We ran SevenNet-l3i5 (machine-learned potential) on CrPdAgAu [Pmmm] and found that its Voigt–Reuss–Hill shear modulus is 36.88 GPa, its isotropic Young's modulus in the Voigt–Reuss–Hill (VRH) scheme is 100.6 GPa, its energy relative to the composition-weighted average of CrPdAu$_2$ and CrPdAg$_2$ in their P4/mmm forms is -19.87 meV per atom, its VRH Poisson's ratio is 0.364, its speed of sound (longitudinal, polycrystalline) is 3.887 km/s and its shear sound speed (polycrystalline) is 1.798 km/s.
When Ag$_2$PbMnCl$_6$ [R$\bar{3}$] is calculated with PET-OMat-S (machine-learned potential), the Voigt–Reuss–Hill shear modulus is 5.39 GPa, the isotropic Young's modulus in the Voigt–Reuss–Hill (VRH) scheme is 15.28 GPa, the C$_{11}$ is 47.14 GPa, the C$_{12}$ is 28.20 GPa, the C$_{13}$ is 24.74 GPa and the C$_{33}$ is 33.49 GPa.
We ran MACE-MPA-0 (machine-learned potential) on Co4Pt5Cu [P4/mmm] and found that its Voigt–Reuss–Hill shear modulus is 100.0 GPa, its isotropic Young's modulus in the Voigt–Reuss–Hill (VRH) scheme is 261.2 GPa, its C$_{11}$ is 404.5 GPa, its C$_{12}$ is 107.8 GPa, its C$_{13}$ is 178.2 GPa and its C$_{33}$ is 290.5 GPa.
We ran PET-OMat-S (machine-learned potential) on Zr$_4$Pt$_4$SiGe$_3$ [Pm] and found that its Voigt–Reuss–Hill shear modulus is 77.19 GPa, its isotropic Young's modulus in the Voigt–Reuss–Hill (VRH) scheme is 200.8 GPa, its maximum zone-centre vibrational frequency of the computational cell is 353.2 cm⁻¹, its energy relative to the composition-weighted average of ZrPtSi and ZrPtGe in their Pnma forms is -2.210 meV per atom, its VRH Poisson's ratio is 0.300 and its speed of sound (longitudinal, polycrystalline) is 4.914 km/s.
We ran MACE-MPA-0 (machine-learned potential) on RhNiCuGa [F$\bar{4}$3m] and found that its Voigt–Reuss–Hill shear modulus is 43.38 GPa, its isotropic Young's modulus in the Voigt–Reuss–Hill (VRH) scheme is 120.3 GPa, its C$_{11}$ is 195.8 GPa, its C$_{12}$ is 168.3 GPa, its C$_{44}$ is 88.86 GPa and its VRH Poisson's ratio is 0.387.
When Pt$_5$Al [Cmmm] is calculated with PET-MAD-S 1.6 (machine-learned potential), the Voigt–Reuss–Hill shear modulus is 71.48 GPa, the isotropic Young's modulus in the Voigt–Reuss–Hill (VRH) scheme is 193.0 GPa, the VRH Poisson's ratio is 0.350, the speed of sound (longitudinal, polycrystalline) is 4.088 km/s, the shear sound speed (polycrystalline) is 1.965 km/s and the Debye temperature Θ$_D$ from the average sound velocity is 266.8 K.
When Mg$_3$RuPd$_2$Ge$_3$ [P$\bar{6}$2m] is calculated with PET-OMat-S (machine-learned potential), the Voigt–Reuss–Hill shear modulus is 39.33 GPa, the isotropic Young's modulus in the Voigt–Reuss–Hill (VRH) scheme is 104.3 GPa, the C$_{11}$ is 166.7 GPa, the C$_{12}$ is 93.22 GPa, the C$_{13}$ is 67.44 GPa and the C$_{33}$ is 126.7 GPa.
When MgSn4Te5 [R-3m] is calculated with DFT (PBEsol), the Voigt–Reuss–Hill shear modulus is 26.17 GPa, the isotropic Young's modulus in the Voigt–Reuss–Hill (VRH) scheme is 66.31 GPa, the C$_{11}$ is 80.89 GPa, the C$_{12}$ is 25.43 GPa, the C$_{13}$ is 36.41 GPa and the C$_{33}$ is 68.22 GPa.
When Al$_6$As$_5$N [P31m] is calculated with PET-OMAD-S (machine-learned potential), the Voigt–Reuss–Hill shear modulus is 41.49 GPa, the isotropic Young's modulus in the Voigt–Reuss–Hill (VRH) scheme is 106.0 GPa, the maximum zone-centre vibrational frequency of the computational cell is 579.1 cm⁻¹, the energy relative to the composition-weighted average of AlN and AlAs in their P63mc forms is 88.90 meV per atom, the VRH Poisson's ratio is 0.278 and the Vickers hardness (empirical model) is 6.265 GPa.
We ran PET-OMat-S (machine-learned potential) on Nb$_6$Mo$_5$Rh [Immm] and found that its Voigt–Reuss–Hill shear modulus is 74.33 GPa, its isotropic Young's modulus in the Voigt–Reuss–Hill (VRH) scheme is 199.7 GPa, its VRH Poisson's ratio is 0.344, its speed of sound (longitudinal, polycrystalline) is 5.768 km/s, its shear sound speed (polycrystalline) is 2.815 km/s and its Debye temperature Θ$_D$ from the average sound velocity is 367.5 K.
We ran PET-OMat-S (machine-learned potential) on LiYS$_2$ [R$\bar{3}$m] and found that its Voigt–Reuss–Hill shear modulus is 27.26 GPa, its isotropic Young's modulus in the Voigt–Reuss–Hill (VRH) scheme is 68.77 GPa, its VRH Poisson's ratio is 0.261, its speed of sound (longitudinal, polycrystalline) is 5.092 km/s, its shear sound speed (polycrystalline) is 2.894 km/s and its Debye temperature Θ$_D$ from the average sound velocity is 350.5 K.
When Cu2InGaSe4 [I-4] is calculated with DFT (r2SCAN), the Voigt–Reuss–Hill shear modulus is 12.15 GPa, the isotropic Young's modulus in the Voigt–Reuss–Hill (VRH) scheme is 31.70 GPa, the energy relative to the composition-weighted average of CuInSe$_2$ and CuGaSe$_2$ in their I$\bar{4}$2m forms is -4.823 meV per atom and the VRH Poisson's ratio is 0.304.
When TiNbSi$_4$ [C2/m] is calculated with PET-OMAD-S (machine-learned potential), the Voigt–Reuss–Hill shear modulus is 90.51 GPa, the isotropic Young's modulus in the Voigt–Reuss–Hill (VRH) scheme is 224.5 GPa, the VRH Poisson's ratio is 0.240, the speed of sound (longitudinal, polycrystalline) is 7.346 km/s, the shear sound speed (polycrystalline) is 4.295 km/s and the Debye temperature Θ$_D$ from the average sound velocity is 584.5 K.
We ran r2SCAN+D3(BJ) on Sb$_2$SSe$_2$ [C2/m] and found that its Voigt–Reuss–Hill shear modulus is 22.33 GPa, its isotropic Young's modulus in the Voigt–Reuss–Hill (VRH) scheme is 55.39 GPa and its VRH Poisson's ratio is 0.240.
When indium monoselenide [C2/m] is calculated with rev-vdW-DF2, the Voigt–Reuss–Hill shear modulus is 13.35 GPa, the isotropic Young's modulus in the Voigt–Reuss–Hill (VRH) scheme is 34.16 GPa and the VRH Poisson's ratio is 0.279.
When Mg$_3$ZnSi$_4$N$_8$ [C2] is calculated with PET-OMat-S+D3(BJ) (machine-learned potential), the Voigt–Reuss–Hill shear modulus is 104.7 GPa, the isotropic Young's modulus in the Voigt–Reuss–Hill (VRH) scheme is 263.5 GPa, the maximum zone-centre vibrational frequency of the computational cell is 924.2 cm⁻¹, the energy relative to the composition-weighted average of ZnSiN$_2$ and MgSiN$_2$ in their I$\bar{4}$2d forms is -1.660 meV per atom, the VRH Poisson's ratio is 0.258 and the speed of sound (longitudinal, polycrystalline) is 9.457 km/s.
We ran hybrid DFT (HSE06) on InGaAsP [P1] and found that its Voigt–Reuss–Hill shear modulus is 30.52 GPa, its isotropic Young's modulus in the Voigt–Reuss–Hill (VRH) scheme is 79.12 GPa, its energy relative to the composition-weighted average of InGaP$_2$ and InGaAs$_2$ in their Cmmm forms is 4.243 meV per atom, its VRH Poisson's ratio is 0.296, its Vickers hardness (empirical model) is 4.608 GPa and its speed of sound (longitudinal, polycrystalline) is 4.720 km/s.
We ran Stillinger-Weber (force field) on Cd3ZnHgSeTe4 [Pm] and found that its Voigt–Reuss–Hill shear modulus is 20.30 GPa, its isotropic Young's modulus in the Voigt–Reuss–Hill (VRH) scheme is 53.16 GPa, its maximum zone-centre vibrational frequency of the computational cell is 258.2 cm⁻¹, its energy relative to the composition-weighted average of Cd$_3$Hg$_2$SeTe$_4$ and Cd$_3$Zn$_2$SeTe$_4$ in their R3m forms is -0.111 meV per atom, its VRH Poisson's ratio is 0.309 and its speed of sound (longitudinal, polycrystalline) is 3.418 km/s.
When antiperovskite Sr3SnO [Pm-3m] is calculated with DFT (PBEsol), the Voigt–Reuss–Hill shear modulus is 38.26 GPa, the isotropic Young's modulus in the Voigt–Reuss–Hill (VRH) scheme is 91.06 GPa, the C$_{11}$ is 94.81 GPa, the C$_{12}$ is 26.02 GPa, the C$_{44}$ is 41.08 GPa and the VRH Poisson's ratio is 0.190.
When Y$_2$Pt$_6$Si [R$\bar{3}$m] is calculated with PET-MAD-S 1.6 (machine-learned potential), the Voigt–Reuss–Hill shear modulus is 46.61 GPa, the isotropic Young's modulus in the Voigt–Reuss–Hill (VRH) scheme is 127.3 GPa, the C$_{11}$ is 229.4 GPa, the C$_{12}$ is 98.98 GPa, the C$_{13}$ is 141.1 GPa and the C$_{33}$ is 204.3 GPa.
We ran r2SCAN+rVV10 on Ge$_4$TeSe$_3$ [Pm$\bar{3}$m] and found that its Voigt–Reuss–Hill shear modulus is 49.55 GPa, its isotropic Young's modulus in the Voigt–Reuss–Hill (VRH) scheme is 117.5 GPa, its VRH Poisson's ratio is 0.186, its speed of sound (longitudinal, polycrystalline) is 4.654 km/s, its shear sound speed (polycrystalline) is 2.891 km/s and its Debye temperature Θ$_D$ from the average sound velocity is 333.9 K.
When AlYO3 [C2/m] is calculated with SevenNet-0 (machine-learned potential), the Voigt–Reuss–Hill shear modulus is 54.24 GPa, the isotropic Young's modulus in the Voigt–Reuss–Hill (VRH) scheme is 141.8 GPa, the maximum zone-centre vibrational frequency of the computational cell is 756.9 cm⁻¹, the VRH Poisson's ratio is 0.307, the speed of sound (longitudinal, polycrystalline) is 6.793 km/s and the shear sound speed (polycrystalline) is 3.587 km/s. In the lab, AlYO3 (Pnma) shows a longitudinal speed of sound of 8.127 km/s (isotropic value from measured K). In the lab, AlYO3 (perovskite structure, Pnma) shows a transverse speed of sound of 4.57 km/s (polycrystal).
We ran DFT (PBEsol) on CdHg$_4$SSe$_4$ [I$\bar{4}$m2] and found that its Voigt–Reuss–Hill shear modulus is 14.62 GPa, its isotropic Young's modulus in the Voigt–Reuss–Hill (VRH) scheme is 40.17 GPa, its C$_{11}$ is 78.98 GPa, its C$_{12}$ is 33.39 GPa, its C$_{13}$ is 47.75 GPa and its C$_{33}$ is 62.75 GPa.
We ran PET-MAD-S 1.6 (machine-learned potential) on Zr$_2$Ti$_2$BiSb [I4mm] and found that its Voigt–Reuss–Hill shear modulus is 33.57 GPa, its isotropic Young's modulus in the Voigt–Reuss–Hill (VRH) scheme is 90.59 GPa, its C$_{11}$ is 123.2 GPa, its C$_{12}$ is 83.95 GPa, its C$_{13}$ is 81.36 GPa and its C$_{33}$ is 170.2 GPa.
We ran SevenNet-0+D3(BJ) (machine-learned potential) on Ti$_2$GeO$_6$ [P4$_2$/mnm] and found that its Voigt–Reuss–Hill shear modulus is 101.0 GPa, its isotropic Young's modulus in the Voigt–Reuss–Hill (VRH) scheme is 260.5 GPa, its C$_{11}$ is 258.1 GPa, its C$_{12}$ is 166.9 GPa, its C$_{13}$ is 153.5 GPa and its C$_{33}$ is 431.9 GPa.
When YRh$_2$Zn$_2$ [P4/mbm] is calculated with MACE-MPA-0 (machine-learned potential), the Voigt–Reuss–Hill shear modulus is 42.17 GPa, the isotropic Young's modulus in the Voigt–Reuss–Hill (VRH) scheme is 113.9 GPa, the C$_{11}$ is 170.6 GPa, the C$_{12}$ is 119.3 GPa, the C$_{13}$ is 91.10 GPa and the C$_{33}$ is 203.0 GPa.
We ran hybrid DFT (HSE06) on Sr2ZnGe2OS6 [P-421m] and found that its Voigt–Reuss–Hill shear modulus is 23.80 GPa, its isotropic Young's modulus in the Voigt–Reuss–Hill (VRH) scheme is 61.02 GPa, its C$_{11}$ is 84.95 GPa, its C$_{12}$ is 35.74 GPa, its C$_{13}$ is 24.35 GPa and its C$_{33}$ is 81.83 GPa.
When antimony selenide [C2/m] is calculated with rev-vdW-DF2, the Voigt–Reuss–Hill shear modulus is 23.78 GPa, the isotropic Young's modulus in the Voigt–Reuss–Hill (VRH) scheme is 59.18 GPa and the VRH Poisson's ratio is 0.244.
When Ga$_5$As$_3$Se$_3$ [Pmm2] is calculated with hybrid DFT (HSE06), the Voigt–Reuss–Hill shear modulus is 30.03 GPa, the isotropic Young's modulus in the Voigt–Reuss–Hill (VRH) scheme is 74.77 GPa, the VRH Poisson's ratio is 0.245, the speed of sound (longitudinal, polycrystalline) is 4.201 km/s, the shear sound speed (polycrystalline) is 2.441 km/s and the Debye temperature Θ$_D$ from the average sound velocity is 278.5 K.
We ran PET-MAD-S 1.6 (machine-learned potential) on GaAlAsSb [Cm] and found that its Voigt–Reuss–Hill shear modulus is 24.53 GPa, its isotropic Young's modulus in the Voigt–Reuss–Hill (VRH) scheme is 65.00 GPa, its VRH Poisson's ratio is 0.325, its speed of sound (longitudinal, polycrystalline) is 4.047 km/s, its shear sound speed (polycrystalline) is 2.060 km/s and its Debye temperature Θ$_D$ from the average sound velocity is 248.8 K.
We ran PET-OMat-S (machine-learned potential) on TaNbC$_2$ [R3m] and found that its Voigt–Reuss–Hill shear modulus is 167.3 GPa, its isotropic Young's modulus in the Voigt–Reuss–Hill (VRH) scheme is 423.3 GPa, its C$_{11}$ is 512.2 GPa, its C$_{12}$ is 176.8 GPa, its C$_{13}$ is 212.3 GPa and its C$_{33}$ is 475.8 GPa.
We ran MACE-MPA-0 (machine-learned potential) on SrCaSi [F$\bar{4}$3m] and found that its Voigt–Reuss–Hill shear modulus is 22.52 GPa, its isotropic Young's modulus in the Voigt–Reuss–Hill (VRH) scheme is 55.24 GPa, its C$_{11}$ is 73.02 GPa, its C$_{12}$ is 14.00 GPa, its C$_{44}$ is 18.77 GPa and its VRH Poisson's ratio is 0.227.